{"compound": "Rh₃Al", "space_group": "P4/mbm, No. 127", "method": "WC", "density of states within about 0.4 eV of the Fermi level [states/eV per atom]": 0.855}
{"compound": "Ba₂AuIn₃", "space_group": "Cm, No. 8", "system": "+1.5% (001) biaxial strain", "method": "CHGNet 0.3.0 (machine-learned potential)", "lowest optical phonon at the zone centre (negative if imaginary) [cm⁻¹]": 23.99}
{"compound": "Ba₂SrW₂O₉", "space_group": "R-3m, No. 166", "method": "r2SCAN meta-GGA", "remark": "doubtful: the cell and its end members may not have kept one structure", "energy of mixing from Ba3W2O9 and Sr3W2O9 in the R-3m structure [meV/atom]": -7.540}
{"compound": "CaWO4", "space_group": "P2/c", "method": "r2SCAN meta-GGA", "shortest distance from W to another atom [Å]": 1.790}
{"compound": "Ti₂Al₅Ag", "space_group": "Amm2, No. 38", "method": "LAK", "magnetic moment [μB/atom]": 0.10}
{"compound": "smithsonite (ZnCO₃)", "method": "MACE-MPA-0 (machine-learned potential)", "volume [Å³/atom]": 9.9, "measured": "volume 9.39 Å³/atom (diffraction)"}
{"compound": "ScSb", "space_group": "P6₃/mmc, No. 194", "method": "GGA-PBEsol", "resistivity from phonons at 300 K (in the basal plane) [μΩ cm]": 15.55, "resistivity from phonons at 300 K (along c) [μΩ cm]": 25.93, "electron-phonon coupling constant λ": 0.103, "electrons' mean free path at 300 K [nm]": 23.52}
{"compound": "CdSc₄C₂S", "space_group": "P-6m2, No. 187", "method": "vdW-DF-cx", "calculated band gap [eV]": 0.00}
{"compound": "half-Heusler LiCaP", "space_group": "F-43m", "method": "HSE06 hybrid DFT", "calculated smallest direct gap [eV]": 2.936}
{"compound": "HfScTa₂Ga₂", "space_group": "Imma, No. 74", "method": "GGA-PBEsol", "density of states within about 0.4 eV of the Fermi level [states/eV per atom]": 0.775, "highest zone-centre vibration of the computed cell [cm⁻¹]": 237.5}
{"compound": "N₂H₈AtCl", "space_group": "F-43m, No. 216", "method": "r2SCAN+D4", "formation energy [eV/atom]": -0.56}
{"compound": "TiMoSi₄", "space_group": "P4/mmm, No. 123", "method": "GGA-PBEsol", "calculated band gap [eV]": 0.00}